| Formula | Symmetry | Case | Method | Remark | Result | observed |
|---|---|---|---|---|---|---|
| YbOsB2 | Pnma | - | r²SCAN | - | abs(CQ) for B 0.424 MHz | - |
| Pm-3n W(111) grown on R3m Sb2TeSe2(0001) | - | - | r²SCAN+rVV10 | this method failed a lab check: work of separation | work of separation (WoS) 2.92 J m-2 | - |
| FePd15Sn4 | P4/mmm | - | r²SCAN + SOC | - | Fe orbital moment for magnetization along the a axis 0.059 μ_B | - |
| ScHfIrAu | P4mm | 193Ir Mössbauer spectrum | r²SCAN | - | nuclear quadrupole splitting of Ir -1.13 mm/s; electric field gradient Vzz at Ir -7.30 ×10²¹ V/m²; electric field gradient asymmetry η at the iridium nucleus 0.00 | - |
| Ag2SeS3 | Cc | - | r²SCAN | - | rms displacement u_rms of Ag along [100] at T = 298 K 0.187 Å; u_rms(Ag) along b at 298 K 0.194 Å; u_rms,∥c(Ag, 298 K) 0.189 Å; rms displacement u_rms of Se along [100] at T = 298 K 0.130 Å; u_rms(Se) along b at 298 K 0.120 Å; u_rms,∥c(Se, 298 K) 0.123 Å | - |
| alpha-Ge | - | point defect Co_Ge | HSE06 | further charges may be stable | (0/-1) level relative to the valence band maximum 0.08 eV; (0/-1) level's depth below the conduction band minimum 0.68 eV | Ge (Fd-3m): defect level above the valence band = 0.25 eV (for Co, acceptor, first level), defect level below the conduction band = 0.3 eV (for Co, upper acceptor level, rounded value) |
| La6CuAl | I4/mmm | - | r²SCAN | - | electric field gradient Vzz at Cu 0.24 ×10²¹ V/m²; electric field gradient asymmetry η at the copper nucleus 0.00; abs(CQ) for Cu 1.28 MHz; highest-frequency Cu NQR line 0.638 MHz; electric field gradient Vzz at Al -0.06 ×10²¹ V/m²; electric field gradient asymmetry η at the aluminum nucleus 0.00 | - |
| Sr2MgTaO6 | Fm-3m | - | r²SCAN | - | Curie point 119 K | - |
| IrZn2 | P4/mmm | 193Ir Mössbauer spectrum | r²SCAN | - | nuclear quadrupole splitting of Ir -5.02 mm/s; electric field gradient Vzz at Ir -32.5 ×10²¹ V/m²; electric field gradient asymmetry η at the iridium nucleus 0.00 | - |
| CaMn5O7 | P21/m | - | r²SCAN+U | - | ΔHf -2.2 eV per atom | - |
| Y2PtAu3Ga4 | P-4m2 | - | r²SCAN | - | electric field gradient Vzz at Pt -5.67 ×10²¹ V/m²; electric field gradient asymmetry η at the platinum nucleus 0.00 | - |
| AsTe | P-3m1 | holes | r²SCAN + SOC | The undoped crystal's own electrons and holes change the coefficient by 10 μV/K or more up to 10¹⁹ per cm³ at 300 K, up to 10²⁰ at 600 K and up to 10²⁰ at 900 K, and the second set's often at heavier doping and lower temperature too. Those values, of which some even have their sign reversed, hang on the overlap, and on giving electrons and holes the same relaxation time. r2SCAN can close a real gap | maximum PF/τ at 300 K 9.1 ×10¹⁰ W/(m K² s); maximum PF/τ at 600 K 9.5 ×10¹⁰ W/(m K² s) | - |
| Rh2AuAl | P4/mmm | - | r²SCAN | - | electric field gradient Vzz at Au 1.09 ×10²¹ V/m²; electric field gradient asymmetry η at the gold nucleus 0.00; abs(CQ) for Au 14.4 MHz; highest-frequency Au NQR line 7.21 MHz | - |
| Sr6AuZn | I4/mmm | - | r²SCAN | - | resistivity–mean free path product along the worst axis 45.5 ×10⁻¹⁶ Ω m² | - |
| Im-3m W(100) on P-6m2 TaN(10-10) | - | - | r²SCAN+rVV10 | the work of separation and contact potential missed their lab checks | Φ(W) − Φ(TaN) -1.04 eV | - |
| monoclinic perovskite BiMnO3 | C2/c | - | r²SCAN0 | - | net spin moment 0.8 μB per atom | saturation moment per atom = 0.72 μB (monoclinic distorted perovskite, ceramic, 5 K, magnetometry) |
| BaSi7N10 | Pc | point defect P_Si, 2a (0.42, 0.03, 0.34), allowed μi giving the lowest defect ΔHf | r²SCAN with HSE06 band edges | - | formation energy with the Fermi level at midgap 0.69 eV | - |
| CaMnRuO6 | P312 | - | r²SCAN+U | - | largest gap in the vibrational density of states (VDOS) 28 cm-1 | - |
| Fe3Ir | I4/mmm | - | r²SCAN + SOC | - | orbital moment of Ir for c-axis magnetisation 0.068 μ_B; Ir orbital moment for magnetization along the a axis 0.103 μ_B | - |
| P31c Ge3N4(10-10)/Pm-3m CsPbF3(110) heterojunction | - | - | r²SCAN+rVV10 with HSE06 band edges | this method missed its lab check | conduction band discontinuity ΔEc (positive if higher in Ge3N4) 0.60 eV | - |
| MgFeScO4 | Imma | - | r²SCAN + SOC | - | Fe orbital moment for magnetization along the a axis 0.016 μ_B; orbital moment of Fe for c-axis magnetisation 0.015 μ_B | - |
| Sc2TiCo2 | Immm | - | r²SCAN | - | average titanium spin moment with its induced spin polarisation included 0.45 μ_B; average cobalt spin moment with its induced spin polarisation included 0.20 μ_B | - |
| ScFePt6 | P4/mmm | - | r²SCAN + SOC | - | magnetocrystalline anisotropy energy per unit volume -2.74 MJ/m³; magnetic anisotropy energy (MAE) -2.1 meV per magnetic atom | - |
| Ba4SrIr | C2/c | 193Ir Mössbauer spectrum | r²SCAN | - | Ir isomer shift relative to Ir metal 3.06 mm/s; nuclear quadrupole splitting of Ir 1.24 mm/s; electric field gradient Vzz at Ir 7.55 ×10²¹ V/m²; electric field gradient asymmetry η at the iridium nucleus 0.64 | - |
| Sc2MnPtC | P4/mmm | - | r²SCAN | - | electric field gradient Vzz at Pt 15.8 ×10²¹ V/m²; electric field gradient asymmetry η at the platinum nucleus 0.15; electric field gradient Vzz at C -0.51 ×10²¹ V/m²; electric field gradient asymmetry η at the carbon nucleus 0.14 | - |
| Au4SnP10 | R3m | - | r²SCAN | - | one-dimensional rms displacement of Au atoms at 0 K 0.042 Å; one-dimensional rms displacement of Sn atoms at 0 K 0.042 Å; one-dimensional rms displacement of P atoms at 0 K 0.047 Å | - |
| BiInS3 | P2_1/m | point defect Bi_i | r²SCAN+rVV10 with HSE06 band edges | further charges may be stable | (+3/+1) level's depth below the conduction band minimum 0.49 eV | - |
| LiYbAlF6 | P-31c | - | GW (G₀W₀@HSE06) | - | computed minimum direct band gap 6.44 eV | - |
| rutile TiO2 | - | point defect C_Ti | r²SCAN with HSE06 band edges | - | (+4/0) level relative to the valence band maximum 0.70 eV; (+4/0) level's depth below the conduction band minimum 2.68 eV | - |
| La2W2O9 | P-1 | interstitial O | r²SCAN with HSE06 band edges | - | zero-phonon line energy E_ZPL for capture of an electron by the defect with charge -1 2.67 eV; Franck–Condon relaxation energy on electron trapping by the -1 charge state 1.53 eV; mean phonon energy Eph for capture of an electron by the -1 charge state 51 meV; lower limit on the Huang–Rhys factor for electron capture by a center of charge -1 30.0; classical electron capture barrier for charge state -1 0.21 eV; peak photon energy emitted if electron capture by the -1 charge state is radiative 1.14 eV | - |
| Ca5SbP2 | I4/mcm | - | r²SCAN+rVV10 | - | distance to the convex hull 0.0 meV/atom; cohesive energy 3.91 eV per atom; ρ_calc 2.99 g cm⁻³; formation energy per atom including spin-orbit coupling -1.285 eV per atom | - |
| CrNi4Ru | C2/m | - | r²SCAN + SOC | - | orbital magnetic moment of chromium with spins along [−0.05 −0.70 1] 0.007 μ_B; orbital magnetic moment of ruthenium with spins along [−0.05 −0.70 1] 0.029 μ_B; orbital magnetic moment of chromium with spins along [0.83 0.34 1] 0.006 μ_B; orbital magnetic moment of ruthenium with spins along [0.83 0.34 1] 0.020 μ_B | - |